Task: estimate the DFT-PBE result for TaCo₂Ni (Pmm2, No. 25) (remark: doubtful).
Answer: largest atomic spin magnetic moment 1.444 μB

Task: estimate the AM05 result for ZrSi₃O₈ (P3m1, No. 156).
Answer: formation enthalpy -2.80 eV/atom

Task: estimate the DFT-r2SCAN result for antifluorite magnesium plumbide.
Answer: calculated bandgap 0.25 eV

Task: estimate the DFT-PBEsol result for B2 TiCu (Pm3̄m, No. 221) (started as CsCl type).
Answer: average Fermi velocity 1.915 10⁵ m/s and largest atomic spin magnetic moment 0.000 μB

Task: estimate the DFT-PBEsol result for a sheet of MoTe2.
Answer: electron affinity (EA) 3.74 eV

In the lab, unstrained NaI (Fm-3m) shows a band gap of 5.9 eV (300 K, Tl-activated scintillator).
Task: estimate the PW91 result for NaI (Fm-3m) (+1.6% biaxial strain in the (110) plane).
Answer: calculated bandgap 3.49 eV

Task: estimate the DFT-PBE result for a free-standing 2D crystal of TaVS₂Se₂ (on the lattice of TaNbS2Se2).
Answer: spin polarisation in the vicinity of the Fermi level 35.92 % and largest atomic spin magnetic moment 1.291 μB

Q: What does DFT-PBEsol give for a free-standing 2D crystal of Sb₂SeTe₂ (-0.5% uniaxial strain along a shortest lattice vector)?
A: The lowest q = 0 optical phonon frequency ν_opt (minus sign if imaginary) is 50.61 1/cm.

When Nd2CuO4 (I4/mmm) is measured, the volume is 13.53 Å³/atom (diffraction).
Q: What does DFT-PBE give for T′-Nd2CuO4 (I4/mmm)?
A: The mean atomic volume is 13.3 Å³ per atom.

Task: estimate the DFT-PBE result for SnPb2CGe2 (P3m1).
Answer: calculated density 6.994 g/cc, mean nearest-neighbor separation 2.496 angstrom, cell length a 4.233 angstrom, lattice parameter c 10.56 angstrom and mean bond length between the Pb site and its 4 nearest neighbours 2.654 angstrom

In experiments on SnO2 (P42/mnm), the electron mass is 0.3 m_e (density-of-states).
Q: What does DFT-PBEsol give for tin dioxide (SnO₂) (P6₃/mmc, No. 194)?
A: The me* is 0.25 m_e.

Q: What does PET-MAD-S 1.6 (machine-learned potential) give for MgZn2SeTe2 (P3m1)?
A: The mean atomic volume is 28.1 Å³ per atom.

Q: What does DFT-r2SCAN give for K3FeF6 (Fm-3m) (remark: doubtful: it includes the strain energy of another functional's geometry)?
A: The formation enthalpy is -2.90 eV/atom.

Experiment gives TaS2 (2H, P63/mmc) at ambient pressure a highest zone-centre phonon of 400 cm⁻¹ (Raman spectroscopy).
Task: estimate the rev-vdW-DF2 result for 3R-tantalum disulfide (at 2 GPa) (remark: without LO-TO splitting).
Answer: maximum zone-center phonon frequency (no LO-TO splitting) 400 1/cm

When unstrained AlP (zincblende, F-43m) is measured, the band gap is 2.45 eV (298 K, indirect).
Q: What does GW (G₀W₀@PBE) give for wurtzite aluminum phosphide (P6₃mc, No. 186) (+2% biaxial strain in the (0001) plane, other dimensions held)?
A: The calculated bandgap is 2.68 eV.

Experiment gives ScAs (Fm-3m) a volume of 20.39 Å³/atom (diffraction).
Task: estimate the DFT-PBEsol result for rock-salt ScAs (Fm-3m).
Answer: mean atomic volume 19.9 Å³ per atom